Calculated properties

1. LiNbO3-type SnZnO3, Ga_Sn, 1 in 8: r2SCAN cell parameter a 5.250 angstrom, lattice parameter c 14.01 angstrom, average bond length at the dopant site (6 nearest neighbors) 2.024 angstrom, per-atom volume change ΔV/V_0 -1.391 %
2. Fe2CoNi2 (I4/mmm), Ga substituting for Ni, 1 in 10: PBEsol cell parameter a 2.476 angstrom, lattice parameter c 17.55 angstrom, average bond length at the dopant site (12 nearest neighbors) 2.508 angstrom, per-atom volume change ΔV/V_0 0.900 %
3. PdPtSi2 (P21/m): PBEsol cell parameter a 5.543 angstrom, unit-cell parameter b 3.555 angstrom, lattice parameter c 5.978 angstrom, β (conventional cell) 90.12 degrees
4. rhombohedral ZnMgTeSe (R3m): PBEsol cell parameter a 4.233 angstrom, lattice parameter c 21.14 angstrom, calculated density 4.497 g/cc, mean nearest-neighbour distance 2.567 angstrom, average bond length from Se to its 4 closest atoms 2.550 angstrom, average bond length from Te to its 4 closest atoms 2.683 angstrom
5. CdZn3S4 (P3m1), P substituting for S (site 3 of 4), 1 in 16: PBE cell parameter a 3.910 angstrom, lattice parameter c 13.03 angstrom, average bond length at the dopant site (4 nearest neighbors) 2.451 angstrom, per-atom volume change ΔV/V_0 -0.045 %
6. hexagonal VWS4 (P-6m2), Nb_W, 1 in 4: PBE+D3(BJ) cell parameter a 3.171 angstrom, lattice parameter c 11.79 angstrom, average bond length at the dopant site (6 nearest neighbors) 2.437 angstrom, per-atom volume change ΔV/V_0 1.048 %
7. tetragonal Os2CsO6 (I4_1/amd): r2SCAN cell parameter a 7.178 angstrom, lattice parameter c 10.15 angstrom
8. trigonal Ga4Te2SeS (P3m1), Si_Ga (site 1 of 4), 1 in 16: PBE+D3(BJ) cell parameter a 3.899 angstrom, lattice parameter c 16.00 angstrom, average bond length at the dopant site (4 nearest neighbors) 2.541 angstrom, per-atom volume change ΔV/V_0 -0.372 %
9. rhombohedral AlInMgO4 (R3m): PBEsol cell parameter a 3.285 angstrom, lattice parameter c 25.17 angstrom, calculated density 4.873 g/cc, mean nearest-neighbour distance 1.944 angstrom, shortest nearest-neighbor distance 1.858 angstrom
10. claudetite (As2O3): PBE+D3(BJ) cell parameter a 4.543 angstrom, unit-cell parameter b 12.85 angstrom, lattice parameter c 6.764 angstrom, calculated density 4.171 g/cc, mean nearest-neighbour distance 1.812 angstrom, β (conventional cell) 127.1 degrees [lab value: a = 4.546, b = 13.001 Å (X-ray diffraction, on the paper's own axes), density = 4020 kg/m³ (monoclinic (claudetite II))]
11. W4GeSi7 (Pm), In substituting for Si (site 4 of 7), 7.14% In: PBE cell parameter a 4.632 angstrom, unit-cell parameter b 4.620 angstrom, lattice parameter c 8.011 angstrom, average bond length at the dopant site (10 nearest neighbors) 2.744 angstrom, per-atom volume change ΔV/V_0 2.813 %
12. monoclinic AlGa2P3 (C2/m): PBE cell parameter a 20.17 angstrom, unit-cell parameter b 3.888 angstrom, lattice parameter c 6.857 angstrom, β (conventional cell) 109.0 degrees
13. Nb3W3C5 (Cm): r2SCAN cell parameter a 5.415 angstrom, unit-cell parameter b 9.404 angstrom, lattice parameter c 5.366 angstrom, calculated density 11.52 g/cc, mean nearest-neighbour distance 2.121 angstrom, β (conventional cell) 110.0 degrees
14. Mg2CdZnTe4 (Cm): PBE cell parameter a 16.90 angstrom, unit-cell parameter b 4.555 angstrom, lattice parameter c 7.903 angstrom
15. Si2CGe (Pmn21): PBE cell parameter a 3.442 angstrom, unit-cell parameter b 7.190 angstrom, lattice parameter c 4.916 angstrom
16. tetragonal PdFeSrGe2 (I-4m2): PBEsol cell parameter a 4.240 angstrom, lattice parameter c 10.33 angstrom, calculated density 7.069 g/cc, mean nearest-neighbour distance 2.614 angstrom, shortest nearest-neighbor distance 2.444 angstrom